DFT results

- NaLaO2 [R-3m]: HSE06@PBE calculated smallest direct gap 6.224 eV
- cubic perovskite BiAlO3 [Pm-3m, no. 221]: GGA-PBEsol lattice constant a 3.754 Å, density 8.914 g/cm³, mean distance to the nearest neighbour 2.032 Å, shortest distance from Bi to its first shell of neighbours 2.654 Å, longest distance from Bi to its first shell of neighbours 2.654 Å; vs observed: BiAlO3 (perovskite, R3c): density 8.201 g/cm³ (from unit-cell volume)
- CuInPCl [P2/m], at 3 GPa: GGA-PBEsol calculated band gap 0.00 eV
- Ni [Fm-3m]: GGA-PBEsol magnetic moment 0.62 μB per atom; vs observed: saturation moment per atom 0.6 μB (fcc)
- HfZn3 [P63/mmc]: r²SCAN density of states within about 0.2 eV of the Fermi level 0.394 states/eV per atom
- Li6CoBi2 [P-62m, no. 189]: DFT-LDA spin polarisation near the Fermi level -49.72 %, largest spin moment on one atom 1.227 μB
- monoclinic HfO2 [P21/c], -1.5% biaxial strain in the (100) plane: PBE0 calculated band gap 6.28 eV; vs observed: unstrained HfO2 (monoclinic, P21/c): band gap 5.7 eV
- Pt4GeV [P-6m2, no. 187], +1.2% isotropic strain within the (0001) plane: MACE-MPA-0 (machine-learned potential) volume 15.6 Å³ per atom
- TiRuO3 [R3c], at 2.5 GPa: GGA-PBEsol volume 9.9 Å³ per atom
- PtSSe, sheet: GGA-PBE (remark: doubtful) ionization energy 6.34 eV
- WTe2, 2D form: r²SCAN calculated band gap 1.12 eV
- La2AuZn [P4/mmm, no. 123]: GGA-PBE formation energy -0.56 eV per atom
- Al7PAs6 [Imm2, no. 44]: GGA-PBE volume 23.2 Å³ per atom
- inverse Heusler Mn2CoGe: MACE-MPA-0 (machine-learned potential) volume 11.9 Å³ per atom
- stannite Ag2ZnSnS4: GGA-PBEsol volume 22.4 Å³ per atom
- Cd2MgSe3 [P3m1, no. 156]: GGA-PBEsol elastic constant C33 78.77 GPa, elastic constant C44 13.21 GPa, Poisson's ratio (Hill average) 0.364, longitudinal speed of sound in a polycrystal 3.808 km/s, transverse speed of sound in a polycrystal 1.762 km/s, elastic Debye temperature 195.7 K
- PbGe9 [Imm2, no. 44]: GGA-PBE longest distance from Pb to its first shell of neighbours 2.737 Å
- Si4GeSn3 [P2, no. 3], uniaxial strain ∥ [010]: +2%: r²SCAN calculated band gap 0.00 eV
- Ti3SnO8 [Immm, no. 71]: GGA-PBEsol volume 10.8 Å³ per atom
- In2Au2O3S3 [C2], -1% biaxial strain in the (100) plane: GGA-PBEsol volume 17.4 Å³ per atom
- Ba8Sb4OH2 [I4/mmm, no. 139]: GGA-PBEsol lattice constant c 37.40 Å, density 5.404 g/cm³, mean distance to the nearest neighbour 2.901 Å; vs observed: a = 5.153, c = 37.917 Å (X-ray diffraction)
- AgTlI2 [I4/mcm, no. 140], +1% isotropic strain within the (001) plane: HSE06@PBE calculated smallest direct gap 1.787 eV
- Fe4Ni [R-3m]: BLYP (remark: doubtful: it includes the strain energy of another functional's geometry) formation energy 0.01 eV per atom
- perovskite GdScO3, +2% isotropic strain within the (001) plane: rigid-ion Morse (force field) volume 13.0 Å³ per atom; vs observed: unstrained GdScO3 (Pnma): volume 12.47 Å³/atom (diffraction)
- AgSbI4 [P3m1, no. 156]: r2SCAN+rVV10 (remark: doubtful) density of states within about 0.2 eV of the Fermi level 0.222 states/eV per atom
- NiPt2P2O10 [P21/c]: PBE+U magnetic moment 0.00 μB per atom
- Y2TaAsO8 [Cm, no. 8], -3% isotropic strain within the (100) plane: HSE calculated band gap 4.61 eV
- HfGeO4 [P-421m, no. 113]: GGA-PBE (remark: doubtful: it includes the strain energy of another functional's geometry) formation energy -2.50 eV per atom
- W2MoReS8 [P3m1], +1.6% biaxial strain in the (11-20) plane: GFN1-xTB (tight binding) (remark: doubtful: it relaxed to a cell whose proportions differ from the given one's by over 8%) density of states within about 0.4 eV of the Fermi level 0.209 states/eV per atom, energy relative to the unstrained cell 2.834 meV/atom, mean in-plane stress, positive in tension 1.612 GPa
- MnSnTi2O6 [R3, no. 146]: SCAN (remark: doubtful: it includes the strain energy of another functional's geometry) formation energy -2.62 eV per atom
- Ga5P2As3 [Imm2, no. 44], uniaxial strain ∥ [010]: -1%: GLLB-SC calculated smallest direct gap 1.774 eV; vs observed: unstrained GaAs0.6P0.4 (alloy, F-43m): band gap 1.91 eV (300 K)
- Li2SbNbO6 [R-3, no. 148]: MACE-MPA-0+D3(BJ) (machine-learned potential) bulk modulus 142 GPa